{"compound": "Cu2MgSiS4", "space_group": "Pc", "method": "hybrid DFT (HSE06)", "wavenumber of the lowest-lying optical phonon at the Brillouin zone centre (negative if imaginary) [cm^-1]": 65.54}
{"compound": "ordered SnWS1.5Se2.5", "space_group": "Pm", "method": "rVV10", "density [g/cm3]": 6.458, "average nearest-neighbor distance [Å]": 2.596, "lattice constant a [Å]": 6.274, "cell length b [Å]": 3.557, "c lattice constant [Å]": 12.63, "lattice angle β of the conventional cell [°]": 91.25}
{"compound": "Ca6Se3S2", "space_group": "C2/m", "method": "hybrid DFT (HSE06)", "formation energy from the elements [eV/atom]": -2.0}
{"compound": "BaTiP2S8", "space_group": "P-3", "method": "DFT (r2SCAN)", "wavenumber of the lowest-lying optical phonon at the Brillouin zone centre (negative if imaginary) [cm^-1]": 51.15}
{"compound": "Ca2PdO4", "space_group": "Cmmm", "method": "CAM-B3LYP", "calculated band gap [eV]": 6.0}
{"compound": "Be4CdZn3S8", "space_group": "P3m1", "method": "DFT-PBEsol", "remark": "without LO-TO splitting", "top zone-centre optical mode [cm^-1]": 631}
{"compound": "V2TaSn", "space_group": "Cmcm", "method": "MACE-MPA-0 (machine-learned potential)", "wavenumber of the lowest-lying optical phonon at the Brillouin zone centre (negative if imaginary) [cm^-1]": 78.38}
{"compound": "Ga2Ge", "space_group": "C2/m", "method": "PET-OMAD-S (machine-learned potential)", "remark": "without LO-TO splitting", "top zone-centre optical mode [cm^-1]": 135}
{"compound": "chalcopyrite AgInTe2", "method": "DFT-PBEsol", "V/N [Å3/atom]": 33, "observed": "volume 33.02 Å³/atom (diffraction)"}
{"compound": "Bi2S2Se", "space_group": "Pnnm", "method": "mBEEF", "hole effective mass mh* harmonically averaged over directions [m0]": 0.224}
{"compound": "Pb4ZnS4Te", "space_group": "Imm2", "method": "DFT-PBEsol", "wavenumber of the lowest-lying optical phonon at the Brillouin zone centre (negative if imaginary) [cm^-1]": -45.16}
{"compound": "Li2TlAsBr6", "space_group": "R-3", "method": "MACE-MPA-0 (machine-learned potential)", "elastic stiffness c44 [GPa]": 5.03, "Poisson's ratio (Voigt–Reuss–Hill average)": 0.281, "longitudinal wave velocity of the polycrystalline aggregate [km/s]": 2.496, "isotropic aggregate VS [km/s]": 1.378, "θD from elastic constants [K]": 143.4}